Simulation summary

- Ba2PbO4 (Pbam), lattice parameters set to Sr2PbO4 values: RPBE computed minimum vertical band gap 1.475 eV
- spinel CdIn2O4 (Fd-3m), +2.25% biaxial strain in the (110) plane: r²SCAN computed minimum vertical band gap 1.287 eV
- In2GaAlAs3P (Cm), -1.2% biaxial strain in the (001) plane: PBE0@PBE computed minimum vertical band gap 1.910 eV
- ordered ZnSe0.5Te0.5 (P3m1), under uniaxial strain of +2% in the [0001] direction: HSE06@PBE computed minimum vertical band gap 1.139 eV; vs observed: unstrained ZnSe0.5Te0.5 (alloy, F-43m): band gap 2.3 eV
- quartz (SiO2) (P3121): PBE+D3(BJ) computed minimum vertical band gap 6.098 eV; vs observed: SiO2 (P42/mnm): optical gap 8.75 eV (single crystal, 290 K, optical absorption threshold)
- orthorhombic Ta3N5, -2% (001) biaxial strain: RPBE computed minimum vertical band gap 1.493 eV
- alpha-Na2CO3, +4.5% (0001) biaxial strain: WC computed minimum vertical band gap 3.185 eV
- AlGa3Sb3As (Cm): HSE06+D4 computed minimum vertical band gap 0.492 eV